NpCsTeSe in R3m was studied in r2SCAN+rVV10 shifted to the HSE06 gap, where its ordinary refractive index at 589 nm equals 3.00 and its real part of the refractive index for E ∥ c at 589 nm equals 2.47.

Within r2SCAN+rVV10 shifted to the HSE06 gap, PbAg₂SeS in I4cm is found to have an ordinary refractive index at 589 nm of 4.60 and a real part of the refractive index for E ∥ c at 589 nm of 3.82.

KNpF6 in P-31c was studied in r2SCAN shifted to the HSE06 gap, where its ordinary refractive index at 589 nm equals 1.46 and its real part of the refractive index for E ∥ c at 589 nm equals 1.48.

Within r2SCAN shifted to the HSE06 gap, CuP₂O₆ in C2/c is found to have a n(589 nm) at 16° from c of 1.63, a nb(589 nm) of 1.66 and a refractive index for 589 nm light polarised at an angle of 37° to the a-axis of 1.70.

Within r2SCAN+rVV10 shifted to the HSE06 gap, C₆H₇N₃ in P2₁/c is found to have a refractive index for 589 nm light polarised at an angle of 31° to the a-axis of 1.51, a n(589 nm) at 37° from c of 1.83 and a nb(589 nm) of 1.99.

LiPuSbS4 in Imma was studied in r2SCAN+rVV10 shifted to the HSE06 gap, where its index of refraction for a-polarized light (589 nm) equals 2.72, its nb(589 nm) equals 2.90 and its real part of the refractive index for E ∥ c at 589 nm equals 2.61.

Within r2SCAN+rVV10 shifted to the HSE06 gap, MgCu₂I₄ in P4̄2m is found to have an ordinary refractive index at 589 nm of 2.19 and a real part of the refractive index for E ∥ c at 589 nm of 2.16.

TiGa₂CoO₆ in R3 was studied in r2SCAN+U shifted to the HSE06 gap, where its ordinary refractive index at 589 nm equals 2.22 and its real part of the refractive index for E ∥ c at 589 nm equals 2.15.

SrIBr₂ in C2/m was studied in r2SCAN+rVV10 shifted to the HSE06 gap, where its nb(589 nm) equals 1.72, its refractive index for 589 nm light polarised at an angle of 20° to the a-axis equals 1.73 and its n(589 nm) at 41° from c equals 2.32.

C₁₈H₁₈Bi₂Br₆S₄ in P1̄ was studied in r2SCAN shifted to the HSE06 gap + SOC, where its n (λ = 589 nm, E at 48° to b) equals 2.17, its n(589 nm) at 38° from c equals 2.28 and its refractive index for 589 nm light polarised at an angle of 44° to the a-axis equals 2.73.

Cd₃CeP₃ in P6₃/mmc was studied in r2SCAN shifted to the HSE06 gap, where its ordinary refractive index at 589 nm equals 4.06 and its real part of the refractive index for E ∥ c at 589 nm equals 3.91.

Within r2SCAN+rVV10 shifted to the HSE06 gap, UHBrCl in R3m is found to have an ordinary refractive index at 589 nm of 2.42 and a real part of the refractive index for E ∥ c at 589 nm of 2.08.

Within r2SCAN+rVV10 shifted to the HSE06 gap, NpSe₂Cl₂ in C2/m is found to have a n(589 nm) at 51° from c of 1.81, a n (λ = 589 nm, E at 12° to b) of 2.46 and a refractive index for 589 nm light polarised at an angle of 27° to the a-axis of 2.75.

AlScY₂S₆ in R3 was studied in r2SCAN shifted to the HSE06 gap, where its ordinary refractive index at 589 nm equals 2.65 and its real part of the refractive index for E ∥ c at 589 nm equals 2.64.

K2HgNp3O12 in C2/m was studied in r2SCAN shifted to the HSE06 gap, where its refractive index for 589 nm light polarised at an angle of 15° to the a-axis equals 2.03, its nb(589 nm) equals 2.16 and its n(589 nm) at 43° from c equals 2.19.

Within r2SCAN shifted to the HSE06 gap, FrBrF₄ in Immm is found to have an index of refraction for a-polarized light (589 nm) of 1.46, a nb(589 nm) of 1.78 and a real part of the refractive index for E ∥ c at 589 nm of 1.79.

Within r2SCAN+rVV10 shifted to the HSE06 gap, AlKTe₂ in I4/mcm is found to have an ordinary refractive index at 589 nm of 2.53 and a real part of the refractive index for E ∥ c at 589 nm of 2.79.

Within r2SCAN shifted to the HSE06 gap, Ca₃Si₉B₃₆C in R3m is found to have an ordinary refractive index at 589 nm of 3.13 and a real part of the refractive index for E ∥ c at 589 nm of 3.05.

Within r2SCAN+rVV10 shifted to the HSE06 gap, MoTe₂ in P6̄m2 is found to have an ordinary refractive index at 589 nm of 5.55 and a real part of the refractive index for E ∥ c at 589 nm of 3.52. In the lab, MoTe2 (2H, P63/mmc) shows a refractive index of 4.84 (at 1550 nm, in the basal plane, spectroscopic ellipsometry) and a refractive index of 3.3 (at 1550 nm, along c, spectroscopic ellipsometry).

NdBr₂F in R3m was studied in r2SCAN+rVV10 shifted to the HSE06 gap, where its ordinary refractive index at 589 nm equals 1.94 and its real part of the refractive index for E ∥ c at 589 nm equals 1.93.

Within r2SCAN+rVV10 shifted to the HSE06 gap, C13H14ClN5 in P-1 is found to have a n (λ = 589 nm, E at 26° to b) of 1.57, a refractive index for 589 nm light polarised at an angle of 20° to the a-axis of 1.87 and a n(589 nm) at 34° from c of 2.11.

Fe₂CoF₈ in I4̄2m was studied in r2SCAN+U shifted to the HSE06 gap, where its ordinary refractive index at 589 nm equals 1.71 and its real part of the refractive index for E ∥ c at 589 nm equals 1.68.

Within r2SCAN shifted to the HSE06 gap, Sr₂GeO₄ in Pnma is found to have an index of refraction for a-polarized light (589 nm) of 1.83, a nb(589 nm) of 1.79 and a real part of the refractive index for E ∥ c at 589 nm of 1.78.

RbSbO₂ in C2/c was studied in r2SCAN shifted to the HSE06 gap, where its nb(589 nm) equals 1.85, its refractive index (589 nm, nearly ⊥ bc plane) equals 1.92 and its n(589 nm) at 8° from c equals 2.02.

Within r2SCAN shifted to the HSE06 gap, PaLaN₂Se in I4mm is found to have an ordinary refractive index at 589 nm of 3.19 and a real part of the refractive index for E ∥ c at 589 nm of 2.93.

Within r2SCAN shifted to the HSE06 gap, rhombohedral WLaN₃ is found to have an ordinary refractive index at 589 nm of 3.89 and a real part of the refractive index for E ∥ c at 589 nm of 3.38.

BiNd₂Rb₃Se₆ in C2/m was studied in r2SCAN+rVV10 shifted to the HSE06 gap, where its refractive index n for 589 nm light polarised normal to (001) equals 2.49, its nb(589 nm) equals 2.73 and its index of refraction for a-polarized light (589 nm) equals 2.73.

OsAgCl₆ in P4₂/m was studied in r2SCAN shifted to the HSE06 gap, where its ordinary refractive index at 589 nm equals 3.49 and its real part of the refractive index for E ∥ c at 589 nm equals 2.44.

ScBiCl₆ in C2 was studied in r2SCAN shifted to the HSE06 gap + SOC, where its refractive index n for 589 nm light polarised normal to (001) equals 1.97, its index of refraction for a-polarized light (589 nm) equals 2.08 and its nb(589 nm) equals 2.08.

TiRbSe₂S in P1̄ was studied in r2SCAN+rVV10 shifted to the HSE06 gap, where its RI (λ = 589 nm, close to the ac-plane normal) equals 2.57, its real part of the refractive index for E ∥ c at 589 nm equals 3.07 and its refractive index for 589 nm light polarised at an angle of 23° to the a-axis equals 4.25.

Within r2SCAN+rVV10 shifted to the HSE06 gap, Ga2GeBr6Cl2 in P-3 is found to have an ordinary refractive index at 589 nm of 2.07 and a real part of the refractive index for E ∥ c at 589 nm of 2.03.

WTaCaO₆ in P4₂nm was studied in r2SCAN+U shifted to the HSE06 gap, where its ordinary refractive index at 589 nm equals 2.40 and its real part of the refractive index for E ∥ c at 589 nm equals 2.21.